Computed values

r2SCAN+rVV10 run on Ca(SH)Br in P63mc finished: atomic volume = 24 A^3/atom
r2SCAN run on HgF2 in P63/mmc finished: atomic volume = 13 A^3/atom [measured: HgF2 (Fm-3m): volume = 14.17 Å³/atom (diffraction)]
r2SCAN+rVV10 run on KCdGeAs2 in P-1 finished: atomic volume = 26 A^3/atom [measured: volume = 26.13 Å³/atom (173 K, diffraction)]
r2SCANh run on Hf1 La2 O6 Zn1 in P21/c, No. 14 finished: atomic volume = 13 A^3/atom
r2SCAN run on Li5La6O6I13 in Cm finished: atomic volume = 31 A^3/atom
HSE06 run on Ba3 Br2 O4 Pd2 in I4/mmm, No. 139 finished: atomic volume = 21 A^3/atom
r2SCAN run on Lu1 Mg3 N3 in R-3, No. 148 finished: atomic volume = 13 A^3/atom
r2SCAN run on Ba1 O3 Th1 in Imma, No. 74 finished: atomic volume = 18 A^3/atom [measured: Ba1 O3 Th1 (Pm-3m): volume = 17.98 Å³/atom (diffraction)]
r2SCAN run on C4 Ge1 Ta5 in P-6m2, No. 187 finished: atomic volume = 12 A^3/atom
PBEsol run on B2 Mn2 Y1 in I4/mmm, No. 139 finished: atomic volume = 12 A^3/atom
r2SCAN run on tetragonal perovskite PbTiO3 finished: atomic volume = 13 A^3/atom [measured: volume = 12.62 Å³/atom (298 K, diffraction)]
PBE run on H3 Pd1 Rb3 in P4/mmm, No. 123 finished: atomic volume = 26 A^3/atom